Computed values

Calculations on Mo3NbSe8 (Pmm2) with r2SCAN+rVV10 (remark: doubtful) yield a density of states within about 0.4 eV of the Fermi energy of 0.256 states/eV per atom.
Calculations on a free-standing 2D crystal of α-SnO (P4/nmm) (1 layer thick) with PBE+D3(BJ) yield a cleaving energy of 0.56 J/m².
Calculations on ordered In0.25Ga0.75Sb (P-43m) with PBE yield an a of 6.326 angstrom.
With revTPSS, we obtain for Cd2PI (P3m1) a calculated largest gap near EF of 0.611 eV and a calculated occupied-unoccupied gap of 0.260 eV.
Calculations on the neutral carbon vacancy (V_C) in Sc2CaCO2 (I4/mmm) (30-atom supercell) with PBE yield a maximum atomic displacement in the host lattice of 0.426 angstrom.
Calculations on the Si-II (001) surface (10.6-Å-thick slab) with r2SCAN (remark: doubtful: it includes the strain energy of another functional's geometry) yield a surface energy γ of 0.71 J/m². Experiment gives Si (Fd-3m) a surface energy of 1.24 J/m².
Calculations on Bi2AgNaO6 (R3) with WC (remark: doubtful: it includes the strain energy of another functional's geometry) yield a mixing enthalpy with respect to R-3 AgBiO3 and R-3 NaBiO3 of -0.484 meV/atom.
With r2SCAN, we obtain for oxygen-site nitrogen (N_O) (4-fold site) in fergusonite NbYO4 (C2/c) (3.12% N-doped) a calculated largest gap near EF of 2.329 eV and a calculated occupied-unoccupied gap of 1.263 eV. Experimentally, undoped NbYO4 (C2/c) has a band gap of 4.1 eV.
With LDA, we obtain for the Co2Ru (100) surface (C2/m) (9.0-Å-thick slab) a magnetization M of 0.94 μB per atom.
Calculations on Be2CaAs2 (C2/m) with PBE yield a maximum zone-centre phonon frequency ω_max of the modelled cell of 492.2 cm^-1.
Calculations on a free-standing 2D crystal of MoSeTe (P3m1) (1 layer thick) with LDA (remark: doubtful) yield an electron affinity of 4.43 eV.
Calculations on the (010) surface of Sr2HfO4 (Pbam) (10.3 Å film) with PBE0@PBE yield a calculated direct gap Eg,dir of 5.063 eV.
Calculations on the anatase-type ZrO2 (110) surface (4.2-Å-thick slab) with PBEsol yield a calculated direct gap Eg,dir of 2.724 eV. As measured, bulk ZrO2 (monoclinic, P21/c) has a smallest direct gap of 5.3 eV (electron energy loss spectroscopy).
With PET-OMat-S (machine-learned potential), we obtain for antifluorite Ir2P a ΔHf of -0.41 eV per atom.
With LDA, we obtain for a neutral Ag interstitial in Ag3Al4 (I4/mmm) (35-atom cell) (remark: doubtful) a density of states within about 0.4 eV of the Fermi energy of 0.284 states/eV per atom.
Calculations on the CoRu (10-10) surface (P-3m1) (4.6-Å-thick slab) with PBEsol yield a magnetization M of 0.86 μB per atom.
With PBE, we obtain for the Mg2PdPt (010) surface (C2/m) (9.0-Å-thick slab) an average nearest-neighbor distance of 2.670 angstrom, a z_max − z_min of the slab's atomic positions of 8.031 angstrom and a shortest interatomic distance of 2.567 angstrom.
With MACE-MPA-0 (machine-learned potential), we obtain for ordered CoGe0.5Si0.5 (P2_1) a volume per atom of 11.5 Å³/atom.
Calculations on the ordered PtGe0.5Si0.5 (010) surface (P2_1/m) (3.7-Å-thick slab) with PET-OMAD-S (machine-learned potential) yield a surface energy γ of 1.16 J/m².
With PBEsol, we obtain for the (111) facet of cubic diamond (C) (16.4 Å thick hydrogen-passivated film) a valence band maximum below the vacuum level of 3.44 eV.
Calculations on the ordered TiGa0.5Al0.5 (110) surface (Pmmm) (4.6-Å-thick slab) with PBE yield a work function Φ of 4.31 eV.
Calculations on the ordered TiSi0.5Ge0.5 (110) surface (P2/m) (9.1-Å-thick slab) with PBE yield a work function Φ of 4.48 eV.
With PBE+D3(BJ), we obtain for ordered Sn0.5Ge0.5S2 (P2/m) a ΔHf of -0.42 eV per atom.
Calculations on cadmium-site antimony (Sb_Cd) in CsNiCl3-type CdCsBr3 (1 of 6 replaced) with PBEsol yield a substitution energy E_sub of 2.56 eV.